Within r2SCAN, Eu1 H6 Mg2 in P4/mmm, No. 123 is found to have an enthalpy of formation of -0.42 eV/atom. Ca2 O4 V1 in Pbam, No. 55 was studied in r²SCAN+U, where its enthalpy of formation equals -3.02 eV/atom. 2H-CuCrO2 was studied in r2SCAN, where its enthalpy of formation equals -1.76 eV/atom. Measurements on CuCrO2 (delafossite 3R, R-3m) find a formation enthalpy of -670.8 kJ/mol (powder, 298 K, third-law analysis of literature emf data with measured heat capacity). Within r²SCAN+rVV10, Cu2 S3 Si1 Te1 Zn1 in Cm, No. 8 is found to have an enthalpy of formation of -0.52 eV/atom. Cu2Al2Se3S in C2 was studied in r²SCAN+rVV10, where its enthalpy of formation equals -0.79 eV/atom. Within r2SCAN, K1 Se3 V3 in P2_1/m, No. 11 is found to have an enthalpy of formation of -1.01 eV/atom. Within r2SCAN, Pd3 S8 in R-3, No. 148 is found to have an enthalpy of formation of -0.23 eV/atom. Within r2SCAN, Mg8V5O16 in C2/m is found to have an enthalpy of formation of -2.74 eV/atom. Within r2SCAN, C3 In1 Zr4 in P6_3/mmc, No. 194 is found to have an enthalpy of formation of -0.94 eV/atom. Within r2SCAN, Cu3Zn in I4/mmm is found to have an enthalpy of formation of -0.07 eV/atom. As measured, Cu3Zn (phase not stated) has a formation enthalpy of -30.1 kJ/mol (298 K). Within r2SCAN, Zr5Ir3 in P63/mcm is found to have an enthalpy of formation of -0.82 eV/atom. Within r2SCAN, Fe4 Y1 Zr1 in F-43m, No. 216 is found to have an enthalpy of formation of -0.08 eV/atom. Within r2SCAN, Ag1 F6 Mn1 in P-1, No. 2 is found to have an enthalpy of formation of -2.16 eV/atom. Na2 O4 W1 in Fd-3m, No. 227 was studied in r2SCAN, where its enthalpy of formation equals -2.34 eV/atom. As measured, it has a formation enthalpy of -1542 kJ/mol, or -2.283 eV/atom (298 K, Kubaschewski's thermochemical tables). Co1 La2 Ni1 O6 in P2_1/c, No. 14 was studied in HSE06, where its enthalpy of formation equals -2.42 eV/atom. Ni9 O10 Zn1 in P-1, No. 2 was studied in HSE06, where its enthalpy of formation equals -1.47 eV/atom.